Q: What does DFT (LDA) give for Ru6CoCu in Pm-3?
A: The electronic DOS in a window of about ±0.2 eV centered on the Fermi energy is 1.335 states/eV per atom, the electron spin polarization in an energy window around E_F is 6.45 % and the largest local magnetic moment (spin contribution) is 1.317 μ_B.

Q: What does PET-OMat-S+D3(BJ) (machine-learned potential) give for GeSe2 in Fdd2 (+2.4% (100) biaxial strain)?
A: The V/N is 29.9 Å³ per atom.

Q: What does DFT-PBEsol give for Hf3Zr2TaN6 in P3m1?
A: The single-crystal elastic constant C33 is 566.9 GPa, the single-crystal elastic constant C44 is 139.3 GPa, the Poisson's ratio (Voigt–Reuss–Hill average) is 0.248, the longitudinal sound velocity v_l (polycrystalline) is 6.564 km s⁻¹, the speed of sound (shear waves, polycrystal) is 3.798 km s⁻¹ and the Debye characteristic temperature from elastic data is 558.5 K.

Task: estimate the rVV10 result for C3H5N3O8 in Cmc21 (remark: doubtful).
Answer: b 9.449 angstrom and lattice parameter c 5.735 angstrom
When C3H5N3O8 (Cmc21) is measured, a = 14.046, b = 9.607, c = 5.903 Å (293 K, diffraction, on the paper's own axes).